compound  symmetry  theory  remark  result  measured
monoclinic intermetallic Mg$_{5}$Au$_{4}$Zn$_{2}$  C2/m  DFT (r2SCAN)  -  field gradient Vzz (Zn) 2.46 ×10²¹ V/m²; field gradient's asymmetry (Zn) 0.80; quadrupole coupling size (Zn) 7.25 MHz; highest NQR line (Zn) 1.98 MHz  -
Gd6FeCl10  P-1  r2SCAN+rVV10  -  hole mass (at 18° from [1−10]) 13 m_e  -
rhombohedral intermetallic Hf$_{2}$WAl$_{3}$  R$\bar{3}$m  DFT (r2SCAN)  -  bulk modulus 154 GPa  -
monoclinic calcium iron tantalum oxide Ca$_{2}$FeTaO$_{6}$  P2$_{1}$/m  r2SCAN+U  -  mean electron mass 5.80 electron masses  -
tetragonal magnesium rhodium beryllium boride Mg$_{2}$Rh$_{5}$BeB$_{2}$  P4/mbm  DFT (r2SCAN)  -  energy of formation -0.6 eV per atom  -
Li3CuZr2S6  C2/m  DFT (r2SCAN)  -  mean Bader charge (Li) 0.91 e; mean Bader charge (Cu) 0.64 e; mean Bader charge (Zr) 2.20 e; mean Bader charge (S) -1.29 e  -
K2Ag2SnSe4  P2/c  r2SCAN+rVV10  -  bulk over shear modulus 2.49; longitudinal sound speed 2.97 km/s; transverse sound speed 1.52 km/s; mean sound speed 1.70 km/s; Debye temperature 168 K; minimum lattice thermal conductivity 0.37 W/(m K)  -
Zr4CoSi  P4/mcc  DFT (r2SCAN)  -  nearest neighbours (Co–Co) 2.68 Å; nearest neighbours (Si–Si) 2.68 Å; nearest neighbours (Zr–Co) 2.73 Å  -
MnPd4Au4  I4/mmm  DFT (r2SCAN)  -  nearest neighbours (Au–Au) 2.80 Å; nearest neighbours (Mn–Pd) 2.80 Å  -
TiMnAl2  Cmcm  DFT (r2SCAN)  -  states at the Fermi level 0.32 per eV per atom  -
tetragonal intermetallic Sc$_{5}$Ru$_{4}$Ga  P4/mmm  DFT (r2SCAN)  -  interband ε2 (0.5 eV) 67; interband ε2 (0.75 eV) 18; interband ε2 (1 eV) 7.8; interband ε2 (1.25 eV) 7.5; interband ε2 (1.5 eV) 11; interband ε2 (2 eV) 13  -
tetragonal intermetallic Mg$_{4}$Pd$_{5}$Au$_{4}$  I4/m  DFT (r2SCAN)  -  volume 16 Å³ per atom  -
K2Ti(IO3)6  R-3  DFT (r2SCAN)  -  volume 16 Å³ per atom  volume = 15.42 Å³/atom (296 K, diffraction)
monoclinic Pr$_{4}$B$_{4}$O$_{11}$F$_{2}$  C2/c  hybrid DFT (HSE06)  4f levels left out  theoretical band gap 6.8 eV  -
Tl2WBr8  C2/m  r2SCAN+rVV10  -  energy of formation -0.6 eV per atom  -
monoclinic La$_{6}$CSe$_{5}$  C2/m  r2SCAN+rVV10  -  states at the Fermi level 0.45 per eV per atom  -
orthorhombic intermetallic V$_{2}$NiPd$_{6}$  Fmmm  DFT (r2SCAN)  -  site moments (V) 1.34 μB; site moments (Ni) -0.34 μB  -
tetragonal intermetallic CaMg$_{8}$Ni$_{4}$  I4/mmm  DFT (r2SCAN)  -  absorption of a small sphere in water (400 to 700 nm) 15 μm²/μm³; absorption of a small sphere in water (700 to 1350 nm) 5.2 μm²/μm³  -
monoclinic CdHF$_{13}$As$_{2}$  P2$_{1}$/c  DFT (r2SCAN)  -  energy above hull 0.0 meV/atom; cohesive energy 3.47 eV/atom; density 3.76 g/cm³  -
tetragonal calcium lanthanum arsenide CaLa$_{2}$As$_{2}$  P4/mbm  r2SCAN+rVV10  -  shear modulus 40.4 GPa; Young's modulus 99.6 GPa; Poisson ratio 0.23; density 5.63 g/cm³; hydrostatic bulk modulus 62.2 GPa; universal anisotropy index 0.03  -
monoclinic strontium calcium arsenide Sr$_{2}$Ca$_{3}$As$_{4}$  P2$_{1}$/c  r2SCAN+rVV10  -  elastic constant (C46) 8.4 GPa  -
tetragonal cesium thallium lanthanum oxide Cs$_{2}$TlLaO$_{4}$  I$\bar{4}$  r2SCAN+rVV10  -  distance to the next valence band 0.17 eV  -
tetragonal barium titanium nickel phosphide BaTiNiP$_{2}$  I$\bar{4}$m2  DFT (r2SCAN)  -  quadrupole coupling size (Ti) 21.8 MHz; highest NQR line (Ti) 4.68 MHz; field gradient Vzz (Ni) 2.71 ×10²¹ V/m²; field gradient's asymmetry (Ni) 0.00; quadrupole coupling size (Ni) 10.6 MHz; highest NQR line (Ni) 5.31 MHz  -
monoclinic lanthanum platinum oxide La$_{5}$Pt$_{2}$O$_{12}$  C2/m  hybrid DFT (HSE06)  -  theoretical band gap 0.5 eV  -